DFT results

Calculations on In2PN in P-4m2 with r²SCAN (remark: metallic, and in good metals electrons carry most of the heat; the lattice part leaves out scattering by electrons, so may be too high) yield an average lattice thermal conductivity at 300 K of 31.90 W/mK, a basal-plane (⊥ c) lattice thermal conductivity at T = 300 K of 33.44 W/mK and an isotropic average of the lattice thermal conductivity tensor at 300 K in the absence of isotopic disorder of 32.00 W/mK.
With PBEsol, we obtain for Nb5Zn in Cmmm a lowest optical phonon frequency at Γ (imaginary shown as negative) of 99.40 cm-1.
With HSE06, we obtain for Ti3TaSi2 in Cmmm a computed E_gap of 0.00 eV.
Calculations on TiNiGe in P4/nmm with rSCAN yield a volume per atom of 13.9 Å3/atom.
With PBEsol on HSE06 bands + SOC, we obtain for KLiMgTe2 in I-4m2 a spherically averaged electron mobility μn (300 K) of 108.1 cm2/V·s, a μn (⊥ c, T = 300 K) of 113.7 cm2/V·s and an electron mobility along the c axis at 300 K of 96.90 cm2/V·s.
With PBEsol, we obtain for TaTiC in P31m a formation energy per atom of -0.63 eV atom⁻¹.
Calculations on Ga4PAs2Sb in I-4 with PET-OMAD-S (machine-learned potential) (remark: without LO-TO splitting) yield a highest-frequency Γ mode without LO–TO splitting of 332 cm-1.
Calculations on Cd2HgZn3Te6 in P3m1 with HSE06 yield a formation energy per atom of -0.54 eV atom⁻¹.
In experiments on N2 (Pa-3), the optical gap is 8.5 eV (film, 6 K, VUV absorption). With LAK, we obtain for N in P63/mmc (external pressure of 1.5 GPa) a computed E_gap of 7.06 eV.
With PET-OMAD-S (machine-learned potential), we obtain for HfAg in Pmma an incompressibility of 121 GPa.
Calculations on Pd4Ag3 in I4/mmm (fixed Au4Ag3 cell) with r2SCAN+SOC yield a D(E) averaged from about 0.2 eV below to about 0.2 eV above EF of 0.843 states/eV per atom.
Calculations on Ag3Tl2BiO6 in C2/m with mBEEF yield a hole effective mass (harmonic mean over directions) of 2.244 m_0.
With r²SCAN, we obtain for AlInPBi in Pmm2 a D(E) averaged from about 0.2 eV below to about 0.2 eV above EF of 0.024 states/eV per atom.
Calculations on Ga2Al5P4Sb3 in R3m with SCAN+rVV10 (remark: doubtful: it includes the strain energy of another functional's geometry) yield a formation energy per atom of -0.36 eV atom⁻¹.
With r²SCAN, we obtain for CaHfSb2 in R3m a lowest optical phonon frequency at Γ (imaginary shown as negative) of 101.3 cm-1.
With LDA, we obtain for LiNa3I4 in I-42m a hole effective mass (harmonic mean over directions) of 1.153 m_0.
Calculations on Ti2AgCu in P4mm with r²SCAN yield a formation energy per atom of -0.08 eV atom⁻¹.
Experimentally, BaAl2O4 (P6322) has a volume of 14.82 Å³/atom (diffraction). With SevenNet-0 (machine-learned potential), we obtain for BaAl2O4 in C2 a volume per atom of 15.4 Å3/atom.
Calculations on YScAg4 in C2/m (biaxially strained by +1.5% in the (010) plane) with r2SCAN+SOC yield a volume per atom of 20.1 Å3/atom.
With r²SCAN, we obtain for OsSi4Sb4 in P1 a lowest optical phonon frequency at Γ (imaginary shown as negative) of 102.8 cm-1.
With LDA, we obtain for Cu3ZnAl2 in P4/mmm a volume per atom of 12.3 Å3/atom.
Calculations on hexagonal TaSi2 (external pressure of 10 GPa) with rVV10 yield a D(E) averaged from about 0.2 eV below to about 0.2 eV above EF of 0.329 states/eV per atom.
With r2SCANh, we obtain for Cd3ZnS2Te2 in P3m1 (external pressure of 6 GPa) a computed E_gap of 1.14 eV.
Measurements on Sn (β-Sn, I41/amd) find a highest zone-centre phonon of 126.6 cm⁻¹ (Γ5 mode, zero-pressure value of fit to pressure data, Raman spectroscopy). With PBEsol, we obtain for Sn in C2/m (remark: without LO-TO splitting) a highest-frequency Γ mode without LO–TO splitting of 197 cm-1.